DFT results

Q: What does HSE06 give for K$_6$AsBi (space group P-6m2, hexagonal) (under biaxial strain of +1% in the (10-10) plane)?
A: The lattice constant c is 10.75 Å, the volumetric mass density is 2.549 g/cm^3, the avg. NN distance r$_{NN}$ is 3.468 Å, the shortest Bi–neighbor distance in the first coordination shell is 3.464 Å, the distance from Bi to its farthest first-shell neighbor is 3.994 Å and the perpendicular strain ε$_⊥$ along the (10-10) normal is -0.669 %.

When unstrained MgSiO3 (R-3) is measured, a = 4.729, c = 13.561 Å (single crystal, single-crystal X-ray diffraction). When unstrained MgSiO3 (ilmenite, R-3) is measured, the density is 3.8 g/cm³ (298 K).
Q: What does HSE06 give for akimotoite (MgSiO3) (space group R-3) (+3% biaxial strain in the (11-20) plane)?
A: The lattice constant c is 13.96 Å, the volumetric mass density is 3.656 g/cm^3, the avg. NN distance r$_{NN}$ is 1.821 Å, the shortest Si–neighbor distance in the first coordination shell is 1.757 Å, the distance from Si to its farthest first-shell neighbor is 1.848 Å and the perpendicular strain ε$_⊥$ along the (11-20) normal is -1.501 %.

In experiments on unstrained Ta4N5 (I4/m), a = 6.835, c = 4.272 Å.
Task: estimate the r2SCAN result for Ta$_4$N$_5$ (space group I4/m, tetragonal) (-4.5% uniaxial deformation along [100]).
Answer: lattice constant c 4.302 Å, volumetric mass density 13.41 g/cm^3, avg. NN distance r$_{NN}$ 2.086 Å, shortest Ta–neighbor distance in the first coordination shell 2.021 Å, distance from Ta to its farthest first-shell neighbor 2.201 Å and average transverse strain 0.972 %

Task: estimate the r²SCAN+D3(BJ) result for TaRe$_3$S$_5$Te$_3$ (space group P3m1, trigonal) (remark: doubtful).
Answer: lattice constant c 25.85 Å

In experiments on unstrained FeGa3 (tetragonal, P42/mnm), a = 6.267, c = 6.56 Å (powder XRD).
Task: estimate the HSE06 result for FeGa$_3$ (space group P4$_2$/mnm, tetragonal) (+0.75% uniaxial deformation along [100]).
Answer: lattice constant c 6.441 Å, volumetric mass density 7.088 g/cm^3, avg. NN distance r$_{NN}$ 2.357 Å, shortest Fe–neighbor distance in the first coordination shell 2.339 Å, distance from Fe to its farthest first-shell neighbor 2.749 Å and average transverse strain -0.206 %

Q: What does PBEsol give for MnFe2Pt2Ni5 (space group P4/mmm) (+0.5% uniaxial strain along [100])?
A: The lattice constant c is 17.49 Å, the volumetric mass density is 11.89 g/cm^3, the avg. NN distance r$_{NN}$ is 2.505 Å, the shortest Fe–neighbor distance in the first coordination shell is 2.471 Å, the distance from Fe to its farthest first-shell neighbor is 2.612 Å and the average transverse strain is -0.155 %.

Task: estimate the r2SCAN result for Sc3Cd2In (space group P4/mmm) (+1.2% biaxial strain in the (100) plane).
Answer: lattice constant c 10.74 Å, volumetric mass density 5.911 g/cm^3, avg. NN distance r$_{NN}$ 3.060 Å, shortest Cd–neighbor distance in the first coordination shell 3.044 Å, distance from Cd to its farthest first-shell neighbor 3.070 Å and perpendicular strain ε$_⊥$ along the (100) normal -1.621 %

Experimentally, unstrained GdVO4 (ZrSiO4 type, I41/amd) has a = 7.18, c = 6.3 Å. Experimentally, unstrained GdVO4 (zircon, I41/amd) has a density of 5.48 g/cm³ (single crystal).
Task: estimate the PBEsol result for GdVO4 (space group I41/amd) (-0.75% biaxial strain in the (100) plane).
Answer: lattice constant c 6.252 Å, volumetric mass density 5.613 g/cm^3, avg. NN distance r$_{NN}$ 1.808 Å, shortest Gd–neighbor distance in the first coordination shell 2.306 Å, distance from Gd to its farthest first-shell neighbor 2.436 Å and perpendicular strain ε$_⊥$ along the (100) normal 0.420 %

Task: estimate the HSE06 result for Pb$_3$Cd$_2$S$_5$ (space group I4/mmm, tetragonal) (under biaxial strain of +0.75% in the (100) plane).
Answer: lattice constant c 28.54 Å, volumetric mass density 6.825 g/cm^3, avg. NN distance r$_{NN}$ 2.721 Å, shortest Cd–neighbor distance in the first coordination shell 2.584 Å, distance from Cd to its farthest first-shell neighbor 2.931 Å and perpendicular strain ε$_⊥$ along the (100) normal -0.614 %

When unstrained In6WO12 (rhombohedral, R-3) is measured, a = 9.48, c = 8.941 Å (powder, X-ray diffraction).
Task: estimate the HSE06 result for In6WO12 (space group R-3) (+1.6% biaxial strain in the (10-10) plane).
Answer: lattice constant c 9.092 Å, volumetric mass density 7.445 g/cm^3, avg. NN distance r$_{NN}$ 2.020 Å, shortest In–neighbor distance in the first coordination shell 2.061 Å, distance from In to its farthest first-shell neighbor 2.323 Å and perpendicular strain ε$_⊥$ along the (10-10) normal -1.675 %

Task: estimate the r2SCAN result for Mg4RhPd2Ag (space group R-3m) (+3% biaxial strain in the (11-20) plane).
Answer: lattice constant c 22.61 Å, volumetric mass density 6.581 g/cm^3, avg. NN distance r$_{NN}$ 2.699 Å, shortest Ag–neighbor distance in the first coordination shell 2.771 Å, distance from Ag to its farthest first-shell neighbor 3.271 Å and perpendicular strain ε$_⊥$ along the (11-20) normal -2.576 %

In experiments on Zr3O (P6322), a = 5.617, c = 5.185 Å (powder, doped, neutron diffraction).
Q: What does r2SCAN give for Zr$_3$O (space group P6$_3$22, hexagonal) (under biaxial strain of +1.5% in the (11-20) plane)?
A: The lattice constant c is 5.275 Å, the volumetric mass density is 6.598 g/cm^3, the avg. NN distance r$_{NN}$ is 2.268 Å, the shortest Zr–neighbor distance in the first coordination shell is 2.258 Å, the distance from Zr to its farthest first-shell neighbor is 2.297 Å and the perpendicular strain ε$_⊥$ along the (11-20) normal is -1.577 %.